TbNb6Sn6 (P6/mmm): theory against experiment

Volume: calculated: r2SCAN meta-GGA 21.39 Å³/atom | expt.: 21.12 Å³/atom (293 K, diffraction)